First-principles data

Compound  Symmetry  Case  Method  Remark  Result  observed
osmium diantimonide  Pnnm, No. 58  based on the r2SCAN crystal structure  DD-r2SCANH with spin-orbit coupling  -  calculated direct gap Eg^dir 1.17 eV  -
cubic silicon hexaboride  -  -  B3LYP  -  volume per atom 10.1 Å3/atom  volume = 10.06 Å³/atom (diffraction)
rocksalt calcium monoselenide  -  -  LAK  -  volume per atom 26.7 Å3/atom  -
IrAs3  Im-3  -  LDA  -  E_f -0.44 eV per atom  -
NaAsS2  P2_1/c, No. 14  -  BLYP  it relaxed far from the starting structure  unit cell dimension a 6.156 angstrom; lattice constant b 12.035 angstrom; c 5.805 angstrom; angle between the a and c axes 87.61 °  -
ytterbium(III) phosphide  Fm-3m, No. 225  -  HSE06, corrected for spin-orbit coupling  -  E_f -1.22 eV per atom  -
yttrium gold germanide YAuGe  P6_3mc, No. 186  -  r²SCAN  -  volume per atom 20.9 Å3/atom  volume = 20.52 Å³/atom (diffraction)
ZnSeO3  Pbca  -  r2SCAN+rVV10  -  cohesive energy per atom 3.82 eV per atom  -